When OsSe<sub>2</sub> [Pnnm] (cell parameters taken from FeSe<sub>2</sub>) is calculated with GW (G0W0@PBE), the theoretical E<sub>g</sub> (direct) is 1.273 eV.
We ran PBE on InGa<sub>2</sub>Al<sub>3</sub>N<sub>6</sub> [P3m1] and found that its theoretical E<sub>g</sub> (direct) is 1.078 eV.
When Cd2ZnS3 [I-4m2] is calculated with SCAN, the theoretical VBM–CBM gap is 1.66 eV.
We ran PBE on ordered BaHf<sub>0.5</sub>Zr<sub>0.25</sub>Ti<sub>0.25</sub>O<sub>3</sub> [I4mm] and found that its effective mass of electrons is 0.75 m_e.
When ordered Ga<sub>0.25</sub>Al<sub>0.75</sub>P<sub>0.5</sub>Sb<sub>0.5</sub> [P-4m2] ((001) plane strained biaxially by +1%) is calculated with GW (G0W0@PBE), the theoretical E<sub>g</sub> (direct) is 1.393 eV.
We ran PBE+D3 on ordered In<sub>0.5</sub>Ga<sub>0.25</sub>Al<sub>0.25</sub>Sb [Pmm2] and found that its effective mass of electrons is 0.03 m_e.
When Na<sub>6</sub>CdBr<sub>8</sub> [Fm-3m] is calculated with r²SCAN+D3(BJ) (remark: doubtful), the direction-averaged hole mass m<sub>h</sub> (harmonic mean) is 1.702 m_e.
When fluorite-type LaH<sub>2</sub> [Fm-3m] is calculated with PBEsol, the incompressibility is 67 GPa. In the lab, it shows a bulk modulus of 66.7 GPa (at room temperature, by high-pressure x-ray diffraction).
When ordered Hf<sub>0.25</sub>Zr<sub>0.75</sub>O<sub>2</sub> [Amm2] ((001) plane strained biaxially by +1.5%) is calculated with PBEsol, the a is 3.632 Å, the unit-cell parameter b is 7.262 Å, the unit-cell edge length c is 10.27 Å, the density is 7.113 g/cc, the average nearest-neighbor distance is 2.085 Å and the distance from oxygen to the closest atom in its first coordination shell is 2.075 Å.
We ran PBE on TaTiWC3 [I4mm] and found that its average DOS within approximately ±0.2 eV of the Fermi level is 0.319 states/eV per atom, its Drude plasma energy ħω_p averaged over directions is 5.948 eV, its Drude ħω_p (ab-plane component) is 6.829 eV, its ħω_p,c is 3.585 eV, its ρ × λ (directional average) is 9.609 10⁻¹⁶ Ω m² and its resistivity–mean free path product in the basal plane is 7.419 10⁻¹⁶ Ω m².
When WMoMnB<sub>2</sub> [Cmmm] ((001) plane strained biaxially by -1.5%) is calculated with PBEsol, the total magnetic moment per atom is 0.39 μB per atom.
We ran SevenNet-l3i5 (machine-learned potential) on ScCuOTe [Pmm2] and found that its E<sub>f</sub> is -1.30 eV atom⁻¹.
We ran PBE on MgGeN<sub>2</sub> [R3m] and found that its average volume per atom is 12.6 Å³ per atom.
When NbAs [I4<sub>1</sub>md] is calculated with PBEsol, the average volume per atom is 17.1 Å³ per atom. In the lab, it shows a volume of 17.39 Å³/atom (diffraction).
When ordered W<sub>0.5</sub>Mo<sub>0.5</sub>N [Pmm2] (-3.6% [001] uniaxial strain) is calculated with PBEsol, the average DOS within approximately ±0.2 eV of the Fermi level is 0.499 states/eV per atom, the ⟨v<sub>F</sub>⟩ is 5.679 10⁵ m/s, the energy difference ΔE with respect to the unstrained lattice is 23.21 meV atom⁻¹ and the longitudinal stress in uniaxial tension (+) or compression (−) is -20.72 GPa.
We ran PBE on PtNi<sub>5</sub>Al<sub>2</sub> [R-3m] (at 2 GPa) and found that its average DOS within approximately ±0.2 eV of the Fermi level is 0.760 states/eV per atom.
When ordered SnS<sub>1.25</sub>Se<sub>0.75</sub> [P3m1] ((0001) plane strained biaxially by +3%) is calculated with PET-OMat-S+D3(BJ) (machine-learned potential), the average volume per atom is 24.4 Å³ per atom.
When YSc<sub>2</sub>InN<sub>4</sub> [I-4m2] is calculated with PBEsol, the a is 4.628 Å, the unit-cell edge length c is 9.241 Å, the density is 5.867 g/cc, the average nearest-neighbor distance is 2.241 Å, the distance from nitrogen to the closest atom in its first coordination shell is 2.199 Å and the maximum distance from N to its first-shell neighbors is 2.421 Å.
We ran PBE on HfNi<sub>2</sub>Si<sub>2</sub> [I4/mmm] (at 3 GPa) and found that its average DOS within approximately ±0.2 eV of the Fermi level is 0.521 states/eV per atom.
When MoRuSi [F-43m] is calculated with PBEsol, the average volume per atom is 15.9 Å³ per atom.
We ran PBEsol on Mn<sub>6</sub>MgInC<sub>2</sub> [Fm-3m] (ferromagnetic (111) sheets with alternating magnetization) and found that its total magnetic moment per atom is 0.08 μB per atom.
When CuO [P4<sub>2</sub>/mmc] is calculated with r2SCAN, the incompressibility is 165 GPa.
When Fe<sub>4</sub>Co<sub>5</sub>Pt [Cmmm] (-0.5% [001] uniaxial strain) is calculated with LDA, the total magnetic moment per atom is 1.91 μB per atom.
We ran LDA on VSnSe<sub>4</sub> [P3m1] (at 1.5 GPa) and found that its total magnetic moment per atom is 0.18 μB per atom.
When Ba<sub>2</sub>TiSnO<sub>6</sub> [Pmm2] ((001) plane strained biaxially by +2%) is calculated with PBE (remark: without LO-TO splitting), the top zone-centre optical mode is 635 cm^-1.
When Bi<sub>2</sub>O<sub>3</sub> [Fd-3m] is calculated with r²SCAN+D3(BJ), the theoretical VBM–CBM gap is 2.95 eV. When Bi2O3 (α) is measured, the band gap is 2.85 eV (indirect).
When ordered W<sub>0.5</sub>Mo<sub>0.5</sub>Se<sub>2</sub> [P-6m2] ((0001) plane strained biaxially by -1.5%) is calculated with GFN1-xTB (tight binding), the average volume per atom is 18.8 Å³ per atom.
We ran PBE0 on ordered Hf<sub>0.5</sub>Ti<sub>0.5</sub>O<sub>2</sub> [I-4m2] ((001) plane strained biaxially by +1.5%) and found that its theoretical VBM–CBM gap is 4.26 eV. Measurements on Hf0.5Ti0.5O2 (orthorhombic, Pbcn) find an optical gap of 3.42 eV (film, annealed, indirect allowed transition, XPS Hf:Ti 0.38:0.62, optical absorption).
When InB<sub>2</sub>P<sub>3</sub> [Imm2] is calculated with MACE-MPA-0 (machine-learned potential), the incompressibility is 101 GPa.
We ran LDA on In<sub>3</sub>P<sub>2</sub>As [P3m1] and found that its average volume per atom is 25.6 Å³ per atom.
When ordered KTa<sub>0.5</sub>Nb<sub>0.5</sub>O<sub>3</sub> [P4/mmm] is calculated with HSE06, the theoretical VBM–CBM gap is 2.97 eV. When KTa0.5Nb0.5O3 (alloy) is measured, the band gap is 3.6 eV.
When MnFePtNi<sub>5</sub> [Amm2] is calculated with PBE, the average volume per atom is 12.0 Å³ per atom.